Within MS-PBEl, FeRuRhGe (F-43m) is found to have an energy of formation of -0.35 eV/atom.

Ti$_4$C$_2$SbP (P-6m2) was studied in r2SCAN-L, where its energy of formation equals -0.93 eV/atom.

Cs3Ag2AuCl6 (C2/m) was studied in rev-vdW-DF2, where its energy of formation equals -1.25 eV/atom.

Within PET-OMAD-S (machine-learned potential), SrInP (P3m1) is found to have an energy of formation of -0.68 eV/atom.

Within PBEsol, Zr$_2$ScPt$_3$Pd$_3$In$_3$ (Imm2) is found to have an energy of formation of -0.84 eV/atom.

Within rVV10, HfAu2Zn (Fm-3m) is found to have an energy of formation of -0.42 eV/atom.

Within SCAN, ordered InAs$_{0.75}$Sb$_{0.25}$ (R3m) (remark: doubtful: it includes the strain energy of another functional's geometry) is found to have an energy of formation of -0.27 eV/atom.

Within PBEsol, HfTaAg (P4/nmm) is found to have an energy of formation of -0.07 eV/atom.

Within PBEsol, PbZnSeTe (R3m) is found to have an energy of formation of -0.33 eV/atom.

Within HSE06, HfTaW$_2$C$_4$ (Cmmm) is found to have an energy of formation of -0.32 eV/atom.

Within SG4, Sc$_3$B$_4$ (Immm) is found to have an energy of formation of -0.69 eV/atom.

HfZr2TiN4 (Pmm2) was studied in HSE06, where its energy of formation equals -1.74 eV/atom.

L12 TiNi3 (Pm-3m) was studied in RPA@r2SCAN, where its energy of formation equals -0.42 eV/atom. In the lab, TiNi3 (P63/mmc) shows a formation enthalpy of -138.8 kJ/mol (298 K).

Within rev-vdW-DF2, HfTa$_2$Al$_4$ (I4/mmm) is found to have an energy of formation of -0.31 eV/atom.

Within LDA, Hg$_3$PbS$_3$Te (Pmn2$_1$) is found to have an energy of formation of -0.26 eV/atom.

Within PBEsol+D3, Mg$_3$CaO$_4$ (Cmmm) (remark: doubtful: it includes the strain energy of another functional's geometry) is found to have an energy of formation of -2.94 eV/atom.

SbGa$_2$Al$_3$As$_6$ (P3m1) was studied in HSE06, where its energy of formation equals -0.36 eV/atom.

TaVGe$_2$Si$_2$ (Amm2) was studied in RPA@r2SCAN, where its energy of formation equals -0.21 eV/atom.

Within r2SCAN+rVV10, Ba$_3$SrTa$_2$O$_9$ (P-3m1) (remark: doubtful: it includes the strain energy of another functional's geometry) is found to have an energy of formation of -3.37 eV/atom.

Within r2SCAN+D4, KAgO2 (Cmcm) is found to have an energy of formation of -0.79 eV/atom.

Within r2SCAN, L12 Pt$_3$Sn (Pm-3m) is found to have an energy of formation of -0.39 eV/atom. As measured, it has a formation enthalpy of -200 kJ/mol (give or take 0.022, at 298 K, by direct calorimetry).

Within PBEsol, MgZn$_2$Se$_3$ (P-3m1) is found to have an energy of formation of -0.68 eV/atom.

Rh$_3$Al (P4/mbm) was studied in PBEsol, where its energy of formation equals -0.46 eV/atom.

K2BaPtO4 (I-4m2) was studied in r2SCAN+D3(BJ)-ATM, where its energy of formation equals -1.63 eV/atom.

Within RPA@r2SCAN, ZrTi5O6 (P-62m) is found to have an energy of formation of -2.71 eV/atom.

Ga6AsP3Sb2 (P1) was studied in LDA (remark: doubtful: it includes the strain energy of another functional's geometry), where its energy of formation equals -0.26 eV/atom.

Within HSE06, Ru$_2$CuAl$_3$ (P4/mmm) is found to have an energy of formation of -0.74 eV/atom.

Within rVV10, W$_2$C$_3$ (P6$_3$/mmc) is found to have an energy of formation of 0.55 eV/atom.

Mg4AsPN6 (Cm) was studied in RPA@r2SCAN, where its energy of formation equals -0.85 eV/atom.

SrLaCu$_2$Sb$_2$ (P-3m1) was studied in vdW-DF-cx, where its energy of formation equals -0.74 eV/atom.

BaLa$_2$O$_2$ (I4/mmm) was studied in HSE06, where its energy of formation equals -2.32 eV/atom.

TiSn$_2$S$_4$Se$_2$ (P-3m1) was studied in PET-OMat-S (machine-learned potential) (remark: doubtful: it includes the strain energy of another functional's geometry), where its energy of formation equals -0.61 eV/atom.